In the lab, C6H11N7O4 (P-1) shows a volume of 8.83 Å³/atom (293 K, diffraction). When C6H11N7O4 in P-1 is calculated with r2SCAN+rVV10, the volume per atom is 8.3 Å³/atom.

We ran r²SCAN on La2Ni3PtSb4 in P-4m2 and found that its real permittivity ε′ at 633 nm is 0.14 and its imaginary relative permittivity (2nk) at 633 nm is 16.

When AcBiO4 in I41/a is calculated with HSE06, the calculated bandgap is 2.67 eV.

We ran r²SCAN on Y₄RhPt₃ in Pmm2, orthorhombic and found that its incompressibility is 107 GPa.